r2SCAN+D4 run on CsAsH in No. 2 finished: volume = 28.7 Å³ per atom
PET-OMat-S (machine-learned potential) run on Mg3Cd2ZnSe6 (magnesium cadmium zinc selenide) in No. 115 finished: volume = 27.3 Å³ per atom
MACE-MPA-0 (machine-learned potential) run on Y2RuNi in P4/mmm finished: volume = 19.8 Å³ per atom
r2SCAN meta-GGA run on Sr-Rh-Ga compound SrRhGa6 in No. 123 finished: volume = 19.1 Å³ per atom
DFT (PBEsol) run on W-Pt-Cu compound WPt3Cu2 in No. 123 finished: volume = 13.9 Å³ per atom
r2SCAN+SOC run on K4AuCl3 in Pm-3m finished: volume = 32.7 Å³ per atom
EAM (force field) run on Mg3Pd6Ag2Au in C2/m, -0.8% biaxial strain in the (001) plane (remark: doubtful: it relaxed to a cell whose proportions differ from the given one's by over 8%) finished: volume = 16.5 Å³ per atom
HSE06 hybrid DFT run on D022 Pd3Nb, biaxial ε∥ = -1%, (110) plane finished: volume = 14.9 Å³ per atom [lab value: unstrained Pd3Nb (I4/mmm): volume = 14.90 Å³/atom (diffraction)]
DFT (PBEsol) run on beta-PtAl finished: volume = 14.3 Å³ per atom
revTPSS run on Zn3CdSe3Te in No. 160 finished: volume = 25.2 Å³ per atom
SevenNet-l3i5 (machine-learned potential) run on Mo-Cu-Al compound Mo4CuAl3 in No. 156 finished: volume = 15.7 Å³ per atom
optB88-vdW run on ScLuCCl2 in No. 10 finished: volume = 19.0 Å³ per atom
r2SCAN+D3(BJ) run on W4S3Se5 in No. 156, biaxial ε∥ = +1.2%, (0001) plane finished: volume = 19.9 Å³ per atom
DFT (PBEsol) run on Cu3HfSeS3 in No. 160 finished: volume = 20.7 Å³ per atom
PET-MAD-S 1.6 (machine-learned potential) run on SrNiO3 in P63mc finished: volume = 12.0 Å³ per atom
r2SCAN+D3(BJ)-ATM run on Mo2Nb2CN3 in No. 6 finished: volume = 10.5 Å³ per atom
MACE-MPA-0 (machine-learned potential) run on L12 Zn3Nb finished: volume = 15.3 Å³ per atom [lab value: volume = 15.22 Å³/atom (diffraction)]
PET-OMat-S (machine-learned potential) run on Y-Fe-Mg compound Y3Fe2Mg in No. 123 finished: volume = 21.8 Å³ per atom
r2SCAN+D3(BJ) run on ReNbSSe3 in No. 156 finished: volume = 20.4 Å³ per atom
r2SCAN+rVV10 run on RbCs4F5 in C2/m finished: volume = 25.4 Å³ per atom
optPBE-vdW run on Sr4TeSe3 in No. 166 finished: volume = 33.0 Å³ per atom
r2SCAN meta-GGA run on AlGa3As2Sb2 in No. 156 finished: volume = 25.8 Å³ per atom
rVV10 run on Nb4S3Se5 in P3m1, -1.2% uniaxial strain along [1-100] finished: volume = 21.9 Å³ per atom
PET-OMat-S+D3(BJ) (machine-learned potential) run on CdPbAs2 in I-42d finished: volume = 29.9 Å³ per atom